{"compound": "langasite-type STGS", "method": "revPBE+D3", "average volume per atom [Å³/atom]": 13, "experimental value": "volume 13.15 Å³/atom (diffraction)"}
{"compound": "BeTe", "space_group": "F-43m", "method": "AM05", "unit-cell parameter a [Å]": 5.623, "experimental value": "a = 5.626 Å (sphalerite, 298 K)"}
{"compound": "europium(III) tungstate", "space_group": "No. 15", "method": "B3LYP", "theoretical Eg^dir [eV]": 3.08}
{"compound": "Hg7InS6Cl5", "space_group": "No. 2", "method": "HSE06+D3", "theoretical Eg^dir [eV]": 2.59}